Calculations on AlB₅N₆ (space group R32) (+1% biaxial strain in the (0001) plane) with GFN1-xTB (tight binding) (remark: doubtful) yield a harmonic average of the effective mass of holes over crystal directions of 1.424 m₀.
Calculations on AgC₂Li₃O₆ (space group C2/m) (at 12 GPa) with GGA-PBEsol yield a theoretical minimum vertical band gap of 2.267 eV.
Calculations on CTa (space group R3̄m) with SCAN yield a N(E) within ~0.2 eV of EF of 0.349 states/eV per atom and an average vF of 2.983 10⁵ m/s.
With PET-OMat-S (machine-learned potential), we obtain for Hf₄Tl₃ (space group P6/mmm) a lowest zone-centre optic mode frequency (negative when imaginary) of 39.56 cm-1.
Calculations on NbO₆Pb₂Sc (space group Amm2) (+1% uniaxial strain along [100]) with BLYP yield a theoretical minimum vertical band gap of 2.751 eV. When unstrained NbO6Pb2Sc (alloy, Pm-3m) is measured, the band gap is 3.2 eV (optical absorption edge).
Calculations on AlBN₂ (space group P3̄m1) with optB86b-vdW yield a theoretical energy gap of 0.00 eV.
Calculations on AlBi₂FeO₆ (space group Pmm2) (+2% biaxial strain in the (001) plane) with r²SCAN+rVV10 (remark: not the ground state) yield a theoretical energy gap of 1.59 eV.
Calculations on a two-dimensional crystal of BCGaO (on the lattice of AlBCO) with DFT-LDA yield a lowest zone-centre optic mode frequency (negative when imaginary) of 123.0 cm-1.
With GGA-PBE, we obtain for SnGeSi6 (space group Cm) (+0.8% biaxial strain in the (010) plane) a maximum first-shell bond length around germanium of 2.466 Å and an out-of-plane strain normal to (010) of -0.367 %.
Calculations on Y2GeSiO7 (space group Cm) (+1.5% uniaxial strain along [001], other dimensions held) with GGA-PBE yield an effective mass of electrons of 0.49 m₀.
Calculations on HfO₄Ti (space group I4̄m2) with vdW-DF-cx yield a lowest zone-centre optic mode frequency (negative when imaginary) of -117.5 cm-1.
Calculations on Al₄AsP₃ (space group Amm2) (-3.6% biaxial strain in the (001) plane) with PW91 yield a strain energy per atom of 23.04 meV per atom and a mean in-plane stress σ∥ (positive = tensile) of -4.969 GPa.
With GGA-PBEsol, we obtain for AlO₄Ta (space group P4̄m2) (remark: doubtful: it includes the strain energy of another functional's geometry) a formation energy of -2.77 eV per atom.
With GGA-PBEsol, we obtain for Ge₂Pb₃Te₅ (space group R3̄m) (+2% biaxial strain in the (10-10) plane) a theoretical energy gap of 0.23 eV.
Calculations on hexagonal SZn (-2.4% biaxial strain in the (0001) plane, other dimensions held) with HSE06@PBE yield a theoretical energy gap of 3.62 eV. Measurements on unstrained SZn (2H, P63mc) find a band gap of 3.91 eV (2 K, gap at Gamma).
With PBE+D3(BJ), we obtain for As₃In₅PSb (space group Cm) a formation energy of -0.15 eV per atom.